Computed values

According to HISS+SOC, orthorhombic CsKLi$_{2}$Cl$_{4}$ in Cmmm has a frequency of the highest optical mode at Γ in the computed cell of 217.9 cm-1.
According to r²SCAN, CsZnBiBr6 in P312 has an electron effective mass of 1.06 m_0.
At the HSEsol level, cubic Ti$_{6}$SiAs in Pm$\bar{3}$ shows a theoretical band gap of 0.0 eV.
According to rev-vdW-DF2, trigonal Ga$_{3}$NAs$_{2}$ in P3m1 has a theoretical band gap of 0.0 eV.
At the SCAN level, Pt (platinum) (uniaxial strain ∥ [001]: +3%) shows a V/N of 15 Å³/atom. As measured, unstrained Pt (Fm-3m) has a volume of 15.08 Å³/atom (diffraction).
According to r²SCAN, rhombohedral In$_{2}$Ga$_{2}$PAs$_{3}$ in R3m (under 1 GPa) has a cell parameter a of 4.102 Å, a lattice parameter c of 40.48 Å, a density of 5.278 g/cc, a mean nearest-neighbor separation of 2.475 Å, a minimum first-shell distance around In of 2.546 Å and a longest In–neighbour distance in the first coordination sphere of 2.626 Å.
According to PET-OMat-S (machine-learned potential), ordered In0.25Ga0.25Al0.5Sb in Cm, monoclinic has a ΔH$_{f}$ of -0.1 eV/atom.
According to PBEsol, rhombohedral PdSnF$_{6}$ in R$\bar{3}$m has a ΔH$_{f}$ of -1.6 eV/atom.
At the r²SCAN level, tetragonal YInN$_{2}$ in I4$_{1}$/amd shows a ΔH$_{f}$ of -1.0 eV/atom.
According to r²SCAN, FeGa2 in Pmmm has a net magnetization of 0.0 μB per atom.
At the HSE12s level, tetragonal Lu$_{2}$ZnIn in P4/mmm shows a DOS within ~0.4 eV of E$_{F}$ of 0.497 states/eV per atom.
At the HSEsol level, tetragonal NiCu$_{2}$ in I4/mmm (fixed NiAu$_{2}$ cell) shows a theoretical band gap of 0.0 eV.
At the PET-OMAD-S (machine-learned potential) level, tetragonal In$_{2}$SnTe in I$\bar{4}$2d shows an incompressibility of 35 GPa.
According to PBEsol, triclinic Li$_{2}$InAlSeS$_{3}$ in P1 (biaxial ε$_{∥}$ = -0.8%, (001) plane) has a minimum optical phonon frequency ω$_{min}$ at the Γ point (imaginary modes negative) of 81.80 cm-1.
According to PBEsol+D3(BJ), orthorhombic Ga$_{2}$Al$_{3}$N$_{5}$ in Imm2 has a theoretical direct gap E$_{g}$,dir of 3.089 eV. Measurements on Ga2Al3N5 (alloy, P63mc) find a band gap of 5.0 eV (film, 10 K, band-edge photoluminescence peak).
At the r²SCAN level, tetragonal InSn in P4/mmm (under 4 GPa) (remark: without LO-TO splitting) shows an ω$_{max}$(Γ) of 106 cm-1.